Computed values

r2SCAN+rVV10 gives Hg<sub>7</sub>InS<sub>6</sub>Cl<sub>5</sub> (space group P-1, No. 2) a volume of 25.1 Å³/atom. Experimentally, it has a volume of 25.02 Å³/atom (293 K, diffraction). r2SCAN meta-GGA gives Ce<sub>2</sub>Ru<sub>2</sub>Pb (space group Cmmm, No. 65) a reflectance (450 nm) of 56 %, a reflectance (550 nm) of 58 %, a reflectance (633 nm) of 60 % and a reflectance (650 nm) of 60 %. r2SCAN meta-GGA gives Ba2SrCu2HgO6 (space group P4/mmm) an electron density of states mass of 2.0 m_e, an effective density of conduction states at 300 K of 7.3e+19 per cm³, a distance to the next conduction band of its spin of 0.00 eV, a hole mass of 0.49 m_e, a hole density of states mass of 2.7 m_e and an effective density of valence states at 300 K of 1.1e+20 per cm³. r2SCAN+U+rVV10 predicts that Mn<sub>3</sub>SeI<sub>7</sub> (space group P3m1, No. 156) has a states at Fermi level with spin-orbit coupling of 0.70 per eV per atom. r2SCAN meta-GGA predicts that Ta<sub>3</sub>Ni<sub>4</sub> (space group I4/mmm, No. 139) has a volume of 13.7 Å³/atom. r2SCAN meta-GGA gives LiGdNiGe (space group F-43m, No. 216) an electron density of states mass of 3.1 m_e, an effective density of conduction states at 300 K of 1.3e+20 per cm³, a distance to the next conduction band of its spin of 0.82 eV, a hole mass of 0.40 m_e, a hole density of states mass of 1.8 m_e and an effective density of valence states at 300 K of 6.2e+19 per cm³. r2SCAN meta-GGA gives Y<sub>5</sub>Hf<sub>3</sub>N<sub>8</sub> (space group R-3m, No. 166) a field gradient Vzz (Hf) of 4.86 ×10²¹ V/m², a field gradient's asymmetry (Hf) of 0.45, a quadrupole coupling size (Hf) of 396 MHz and a highest NQR line (Hf) of 83.2 MHz. r2SCAN meta-GGA predicts that BaSn (space group Cmcm, No. 63) has a states at Fermi level with spin-orbit coupling of 0.25 per eV per atom. r2SCAN+rVV10 predicts that Fr2Pd3Te4 (space group Fmmm) has a field gradient Vzz (Fr) of 14.0 ×10²¹ V/m², a field gradient's asymmetry (Fr) of 0.81, a field gradient Vzz (Te) of 1.07 ×10²¹ V/m² and a field gradient's asymmetry (Te) of 0.63. r2SCAN+rVV10 gives Ag2TeSe4 (space group Pbam) a states at Fermi level with spin-orbit coupling of 0.52 per eV per atom. r2SCAN meta-GGA predicts that Sc<sub>2</sub>SbS (space group R3m, No. 160) has an electrons per atom (filled shells, S 3p) of 4.8 and a band centre from the Fermi level (filled shells, S 3p) of -5.20 eV. r2SCAN meta-GGA gives WAlB4 (space group Immm) a shear modulus of 162 GPa, a Young's modulus of 404 GPa, a Poisson ratio of 0.25, a density of 8.22 g/cm³, a hydrostatic bulk modulus of 262 GPa and a universal anisotropy index of 0.47. r2SCAN meta-GGA predicts that Hf<sub>5</sub>NiSb<sub>3</sub> (space group P6<sub>3</sub>/mcm, No. 193) has a nearest neighbours (Hf–Ni) of 2.60 Å, a nearest neighbours (Hf–Hf) of 2.85 Å and a nearest neighbours (Hf–Sb) of 2.92 Å. HSE06 hybrid DFT gives La2Mn2Se5 (space group Ima2) a calculated least direct gap of 1.77 eV. r2SCAN+U predicts that LaCu<sub>3</sub>O<sub>4</sub> (space group Pm-3n, No. 223) has a mean Bader basin volume (La) of 16.2 Å³, a mean Bader basin volume (Cu) of 11.4 Å³ and a mean Bader basin volume (O) of 11.3 Å³. r2SCAN meta-GGA gives Dy<sub>2</sub>Te<sub>4</sub>SO<sub>14</sub> (space group P-1, No. 2) an electron mass (at 10° from [01−1]) of 1.5 m_e, an electron mass (at 16° from [111]) of 2.5 m_e and an electron mass (at 24° from the normal to the bc plane) of 6.8 m_e.